Calculated properties

## Ga1 Pd1 [No. 221]
r²SCAN results
E_f: -0.56 eV atom⁻¹
measured: Ga1 Pd1 (P213): formation enthalpy -143 kJ/mol (give or take 0.024, by high-temperature direct synthesis calorimetry)

## S4 Tl2 Zn3 [No. 72]
r²SCAN results
cell volume per atom: 23.0 Å^3/atom

## Cu5 Ga3 S7 [No. 8], nonmagnetic calculation
r²SCAN results
cell volume per atom: 17.8 Å^3/atom

## Ag1 Bi1 Sr1 [No. 129], (001) slab
r2SCAN+rVV10 results
γ_surf: 0.46 J m-2

## Ba3In2O5Cl2 [I4/mmm]
HSE06 results
calculated lowest direct bandgap: 3.97 eV

## YCo4In [F-43m]
PBE results
mass density: 8.27 g/cm³
decomposition energy (negative if stable): 66 meV per atom
cohesive energy per atom: 4.56 eV atom⁻¹
density of states at the Fermi energy: 1.62 per eV per atom

## MgO/NiO/Ag(100) at −0.3% strain
PBE+U results
work function: 3.02 eV
ordering energy: 62.8 meV
film stress: -0.436 N/m
work of separation per unit area: 0.444 J m-2

## Ba2ThC6 [C2/c]
r2SCAN+rVV10 results
K: 72 GPa
G: 33 GPa
modulus of elasticity in tension: 86 GPa

## Mg2 Tm1 [No. 129]
r²SCAN results
cell volume per atom: 25.1 Å^3/atom

## Co1 Nb1 O6 Pb2 [No. 107]
r2SCAN+U results
largest atomic magnetic moment: 2.77 Bohr magnetons
magnetization: 0.00 T
min(E_non-FM) − EFM: -15 meV per magnetic atom

## AlSb, doped with 10^18.4 cm⁻³ Be, grown at 450 °C with anion share 0.55
Our DFT code (r2SCAN) results
log₁₀ of the valence-band hole concentration in cm⁻³: 18.40
acceptor ionization energy: 0.0293 eV
supersaturation (μ − μ_sat): -0.136 eV

## Al1 Br1 Se2 Tl2 [No. 119]
r2SCAN+rVV10 results
magnetic moment: 0.00 Bohr magnetons per atom

## Ba2 O6 V1 Y1 [No. 225]
r²SCAN results
magnetic moment: 0.00 Bohr magnetons per atom

## As1 P1 Se3 [No. 14]
HSE06 results
calculated lowest direct bandgap: 2.52 eV

## LiPbCl3 [R3c]
r2SCAN+rVV10 results
mass density: 4.50 g/cm³
decomposition energy (negative if stable): 36 meV per atom
cohesive energy per atom: 3.42 eV atom⁻¹

## Nd1 Ru1 Si1 [No. 129]
r²SCAN results
remark: 4f moments left out
magnetic moment: 0.00 Bohr magnetons per atom

## PdIn2 [Fm-3m]
r²SCAN results
cell volume per atom: 21.8 Å^3/atom

## half-Heusler ScPtSb
r²SCAN results
mass density: 9.38 g/cm³
decomposition energy (negative if stable): -265 meV per atom
cohesive energy per atom: 5.39 eV atom⁻¹

## MgNiSi [Pnma]
LDA results
magnetic moment: 0.00 Bohr magnetons per atom

## alpha-protactinium
r²SCAN results
mass density: 15.67 g/cm³
cohesive energy per atom: 6.37 eV atom⁻¹
density of states at the Fermi energy: 2.156 per eV per atom
measured: density 15.37 g/cm³ (body-centred tetragonal, 293 K, X-ray), cohesive energy 563 kJ/mol, or 5.84 eV per atom (sublimation enthalpy at 298 K)

## AlN: AlN with 1 B, 1 Sc and 1 H added, and 2 Al removed, in charge state −1, structure 5a7275
r²SCAN results
total energy change from the initial state: -1.96 eV

## AlInAs₂ on GaInAs₂ (ε = −1%) with cation-first stacking
VASP (LAK) results
remark: positive if it keeps its carrier in the second material
valence-band discontinuity ΔEV: 0.254 eV
offset between the conduction band minima: 0.635 eV

## Li4SnS4 [I-42m]
r2SCAN+rVV10 results
magnetic moment: 0.00 Bohr magnetons per atom

## Ba4Al5 [P63/mmc]
PBEsol results
cell volume per atom: 30.5 Å^3/atom